{"formula": "K3B6O10Br", "sg": "R3m", "case": "single point on the r2SCAN geometry", "xc": "LC-ωPBE", "theoretical band gap Eg [eV]": 12.11}
{"formula": "NaSc(SeO3)2", "sg": "Pnma", "case": "single point on the r2SCAN geometry", "expt.": "optical gap = 5.5 eV (298 K, UV-vis diffuse reflectance)", "xc": "G₀W₀@r2SCAN", "theoretical band gap Eg [eV]": 6.62}
{"formula": "Ag2In2GeSe6", "sg": "Cc", "case": "structure from r2SCAN with the rVV10 vdW correction", "expt.": "optical gap = 1.59 eV (single crystal, 200 K)", "xc": "HSE06 with spin-orbit coupling", "theoretical band gap Eg [eV]": 1.34}
{"formula": "double perovskite Ca2AlNbO6", "xc": "r2SCAN0", "theoretical band gap Eg [eV]": 6.30}
{"formula": "antifluorite dipotassium selenide", "case": "structure from r2SCAN with the rVV10 vdW correction", "xc": "G₀W₀@HSE06", "theoretical band gap Eg [eV]": 4.35}
{"formula": "K2Au2SnS4", "sg": "P-1", "expt.": "band gap = 2.75 eV (triclinic)", "xc": "RPBE", "theoretical band gap Eg [eV]": 2.03}
{"formula": "orthorhombic perovskite barium zirconium trisulfide", "case": "structure from r2SCAN with the rVV10 vdW correction", "expt.": "band gap = 1.73 eV (perovskite, direct, UV-Vis and photoluminescence)", "xc": "G₀W₀@r2SCAN, plus r2SCAN's shift by spin-orbit coupling", "theoretical band gap Eg [eV]": 2.02}
{"formula": "rock-salt rubidium chloride", "sg": "Fm-3m", "case": "structure from r2SCAN with the rVV10 vdW correction", "expt.": "band gap = 8.5 eV (rock salt, mostly low-temperature values)", "xc": "evGW0", "theoretical band gap Eg [eV]": 8.68}